DFT results

- Cu2MnAlSe4 (I-4): r2SCAN largest atomic moment 4.12 μB, magnetisation 0.27 T, size of the spin polarisation at Fermi level 100 %, lead of parallel spins over the best other order 59 meV per magnetic atom
- ZnMn2O4 (I41/amd): r²SCAN+U largest atomic moment 3.33 μB, magnetisation 0.00 T, lead of parallel spins over the best other order -44 meV per magnetic atom
- Ti2VTe4 (C2/m): r²SCAN+rVV10 largest atomic moment 2.37 μB, magnetisation 0.07 T, size of the spin polarisation at Fermi level 89 %
- W17O47 (P2/m): HSE06 largest atomic moment 0.27 μB, magnetisation 0.03 T
- Cr8O21 (P-1): r2SCAN largest atomic moment 2.17 μB, magnetisation 0.00 T, lead of parallel spins over the best other order -30 meV per magnetic atom
- K10Co4O9 (P1): r²SCAN+U largest atomic moment 2.33 μB, magnetisation 0.00 T, lead of parallel spins over the best other order -40 meV per magnetic atom
- La2CuO4 (Cmce): r²SCAN+U largest atomic moment 0.60 μB, magnetisation 0.00 T, lead of parallel spins over the best other order -181 meV per magnetic atom; vs lab value: ordered moment = 0.5 μB (for Cu, neutron diffraction)
- Gd2Zn6Ge3 (P-62m): r2SCAN largest atomic moment 7.10 μB, magnetisation 0.00 T, size of the spin polarisation at Fermi level 0.00 %, lead of parallel spins over the best other order -12 meV per magnetic atom
- CrZrO4 (I4_1/a): r²SCAN+U (remark: the magnetic order is undecided) largest atomic moment 1.57 μB, magnetisation 0.37 T, lead of parallel spins over the best other order 0.0 meV per magnetic atom
- Ca3IrO6 (P2_1/c): r2SCAN largest atomic moment 1.17 μB, magnetisation 0.00 T, lead of parallel spins over the best other order -35 meV per magnetic atom
- Mn3Sn (Fm-3m): r2SCAN largest atomic moment 3.98 μB, magnetisation 0.60 T, size of the spin polarisation at Fermi level 56 %, lead of parallel spins over the best other order -154 meV per magnetic atom; vs lab value: Mn3Sn (P63/mmc): ordered moment = 2.54 μB (single crystal, for Mn, single-crystal neutron diffraction at 300 K)
- CePtGa4 (Cmcm): r2SCAN (remark: the magnetic order is undecided) largest atomic moment 0.90 μB, magnetisation 0.00 T, size of the spin polarisation at Fermi level 0.00 %, lead of parallel spins over the best other order 0.0 meV per magnetic atom
- perovskite LuNiO3 (Pnma): r2SCAN largest atomic moment 1.33 μB, magnetisation 0.23 T, lead of parallel spins over the best other order 12 meV per magnetic atom; vs lab value: ordered moment = 1.4 μB (for Ni, the larger of two Ni sites' moments, at 2 K, by neutron diffraction, on a powder)
- monoclinic Bi3FeMo2O12: r2SCAN largest atomic moment 3.74 μB, magnetisation 0.00 T, lead of parallel spins over the best other order -6 meV per magnetic atom
- Cu3Ir4O12 (Im-3): r2SCAN (remark: the magnetic order is undecided) largest atomic moment 0.43 μB, magnetisation 0.30 T, size of the spin polarisation at Fermi level 10 %, lead of parallel spins over the best other order 0.0 meV per magnetic atom
- MnGaO3F (Imma): r²SCAN+U+rVV10 largest atomic moment 2.52 μB, magnetisation 0.00 T, lead of parallel spins over the best other order -3 meV per magnetic atom